| Formula | Space group | Case | experiment | Theory | Remark | Highest zone-center phonon frequency [cm⁻¹] |
|---|---|---|---|---|---|---|
| trigonal Mn2Sb2Sr | P-3m1 | +2% biaxial strain in (0001), no Poisson relaxation | - | r2SCAN meta-GGA | not the ground state; doubtful: it relaxed to a cell whose proportions differ from the given one's by over 8%; without LO-TO splitting | 174 |
| orthorhombic As2TaW | Imm2 | - | - | r2SCAN meta-GGA | without LO-TO splitting | 273 |
| trigonal RbS2Y | P-3m1 | - | - | DFT (PBEsol) | without LO-TO splitting | 269 |
| tetragonal C2CsCu | P4_2/mmc | +1.5% strain along the [110] axis, no transverse cell relaxation | unstrained C2CsCu (P42/mmc): highest zone-centre phonon = 1945 cm⁻¹ (powder, Raman) | DFT (PBEsol) | without LO-TO splitting | 1928 |
| trigonal Al8Ca3La | P3m1 | - | - | DFT (PBEsol) | without LO-TO splitting | 326 |
| 4H-Ag | P6_3/mmc | under biaxial strain of +1% in the (0001) plane | - | EAM (force field) | without LO-TO splitting | 172 |
| hexagonal AgAuZn2Zr2 | P-6m2 | at 2.5 gigapascals | - | HSE06 hybrid DFT | without LO-TO splitting | 240 |
| Pb2Sn2SeTe3 | R3m | - | - | r2SCAN meta-GGA | without LO-TO splitting | 140 |
| rhombohedral Hg4SSeTe2 | R-3m | at 1.5 gigapascals | - | PET-MAD-S 1.6 (machine-learned potential) | without LO-TO splitting | 174 |
| rhombohedral Ag3AuSe2 | R-3c | - | - | r2SCAN meta-GGA | without LO-TO splitting | 231 |
| hexagonal Ir3Nb | P6_3/mmc | - | - | PET-OMat-S (machine-learned potential) | without LO-TO splitting | 206 |
| monoclinic Li3PSe3Te | Cm | under biaxial strain of +0.75% in the (100) plane | - | DFT (PBEsol) | without LO-TO splitting | 419 |